Formula	Symmetry	Case	Theory	Remark	Result	observed
SrCaNi2Al6	Amm2	-	PBEsol	-	ΔE_f -0.4 eV per atom	-
Ba4ZnAg2Al	Cm, No. 8	-	MACE-MPA-0 (machine-learned potential)	doubtful: it relaxed to a cell whose proportions differ from the given one's by over 8%	atomic volume 37 A^3/atom	-
TiSn2S6	P-31m, No. 162	at the lattice parameters of HfSn2S6	HSE06	-	theoretical direct band gap 1.143 eV	-
FeNb2S6	Cm	+1.6% uniaxial strain along [010], other dimensions held	MS0	doubtful	hole eff. mass (directional harmonic avg.) 2.007 m₀	-
SiGe2C	P3m1, No. 156	-	HSE06	-	density of states N(E) averaged over approximately E_F ± 0.2 eV 0.162 states/eV per atom	-
SrFeBi2O6	R3, No. 146	+2% uniaxial deformation along [0001]	PBEsol+DMFT	-	theoretical VBM–CBM gap 0.0 eV	-
CH3F2NOS	P-1, No. 2	pressurized to 2 GPa	mBEEF	-	theoretical direct band gap 5.965 eV	-
Mo2Re2SSe7	Cm, No. 8	-0.8% uniaxial deformation along [001]	rev-vdW-DF2	-	density of states N(E) averaged over approximately E_F ± 0.4 eV 0.196 states/eV per atom; total energy per atom referenced to zero strain 0.607 meV/atom; uniaxial stress σ (positive in tension) -1.147 GPa	-
Cd3Be2Te5	R3m, No. 160	-	r²SCAN	-	ΔE_f -0.4 eV per atom	-
Mg3ZnIn2P2N8	P1, No. 1	at the lattice parameters of Mg3ZnGa2P2N8	AM05	-	electron effective mass 0.33 m₀	-
Mg2SnSiN4	I-4, No. 82	-	AM05	doubtful: it includes the strain energy of another functional's geometry	ΔE_f -0.7 eV per atom	-
Ni5Cu4Sn2Sb	P3m1, No. 156	-	MACE-MPA-0 (machine-learned potential)	-	min. optical phonon freq. at Γ (imag. as negative) 30.34 cm-1	-
Sr2Ca2SbBiO	I4mm	-	LAK	-	theoretical VBM–CBM gap 1.1 eV	-
WMo3S6Se2	Imm2, No. 44	-	r²SCAN+rVV10	-	theoretical VBM–CBM gap 0.8 eV	-
Ga5Al2As5Sb2	R3m	-	PBEsol	-	ΔE_f -0.2 eV per atom	-
TaZrCoSi2	C2/m, No. 12	at the lattice parameters of HfZrCoSi2	MS-PBEl	-	density of states N(E) averaged over approximately E_F ± 0.2 eV 0.483 states/eV per atom	-
C27H20OS2	P-1, No. 2	-	r²SCAN	-	hole eff. mass (directional harmonic avg.) 5.365 m₀	-
Hf4GaO8	F-43m	-	MS1	-	atomic volume 15 A^3/atom	-
MnCrF5	C2/c, No. 15	-	TPSS	-	magnetization M 1.1 Bohr magnetons per atom	-
ZnSi2O5	C2/c	-	MACE-MPA-0 (machine-learned potential)	-	incompressibility 190 GPa	-
VAu3	Pm-3m	spins tetrahedral	WC	-	magnetization M 0.0 Bohr magnetons per atom	-
Ga2Al2NSb3	P3m1, No. 156	-	r²SCAN	-	ρ 4.912 g/cm3; ⟨d_NN⟩ 2.392 Å; a-axis length 4.074 Å; length of lattice vector c 13.47 Å; average Sb-site bond length (4 nearest neighbors) 2.601 Å	-
CaIrGa6	P4/mmm, No. 123	-	MACE-MPA-0 (machine-learned potential)	without LO-TO splitting	highest Γ-point phonon frequency 235 cm-1	-
CaAuCd3	I4mm	-	PET-OMat-S (machine-learned potential)	-	arithmetic mean of the Voigt and Reuss shear moduli 9.05 GPa; Young's modulus (Voigt–Reuss–Hill average) 25.47 GPa; c11 43.97 GPa; c12 43.30 GPa; c13 39.37 GPa; c33 97.45 GPa	-
MnFeCoNi	I-4m2, No. 119	pressurized to 6 GPa	PBEsol	-	atomic volume 10 A^3/atom	-
InGaO3	Cmc21, No. 36	-	HSE06+D3	-	a-axis length 3.249 Å; cell parameter along the b axis 15.17 Å; length of lattice vector c 5.155 Å; ρ 6.081 g/cm3; ⟨d_NN⟩ 1.905 Å; minimum distance from In to its nearest neighbors 2.111 Å	-
MoZn4Cd2	I4/mmm	-	PBEsol+DMFT	-	theoretical VBM–CBM gap 0.0 eV	-
SiC	Pnnm	-	HSE06	-	theoretical VBM–CBM gap 1.6 eV	SiC (4H polytype, P63mc): band gap = 3.26 eV
VIrRhCo	Pmmm, No. 47	-	PBEsol	-	min. optical phonon freq. at Γ (imag. as negative) 134.5 cm-1	-
Cd3Sn2Se3TeS	Cm	on the lattice of Cd3Zn2Se3TeS	BEEF-vdW	doubtful: a control may not isolate what it is meant to, or may not be quite as described	theoretical VBM–CBM gap 1.0 eV	-
C14H8Fe2N6O4S4	P-1, No. 2	pressurized to 6 GPa	rVV10	doubtful: the cell isn't fully relaxed	electron effective mass 4.76 m₀	-
Zr2N2O	I4/mmm, No. 139	+3% (100) biaxial strain	PBEsol	-	length of lattice vector c 11.35 Å; ρ 4.206 g/cm3; ⟨d_NN⟩ 2.049 Å; minimum distance from N to its nearest neighbors 2.137 Å; longest N bond length in the first coordination shell 2.187 Å; out-of-plane strain ε_⊥ for the (100) orientation -4.020 %	-